Simulation summary

Compound & Symmetry & System & Method & Result & experimental value \\
\hline
tetragonal AgCuY$_2$C & P4/mmm & - & optB88-vdW & lowest optical phonon at the zone centre (negative if imaginary) 65.50 cm⁻¹ & - \\
tetragonal PtMo & P4/mmm & - & optB88-vdW & density of states within about 0.2 eV of the Fermi level 0.958 states/eV per atom; mean Fermi velocity 4.300 10⁵ m/s & - \\
orthorhombic SnHgSe & Cmme & biaxially strained by -1% in the (001) plane & rVV10 & lowest optical phonon at the zone centre (negative if imaginary) -35.11 cm⁻¹ & - \\
rhombohedral ZnCdSe$_2$ & R3m & - & HSE06 & calculated smallest direct gap 1.695 eV & ZnCdSe2 (alloy, F-43m): band gap = 2.1 eV (experimental value quoted from Adachi's 2009 compilation) \\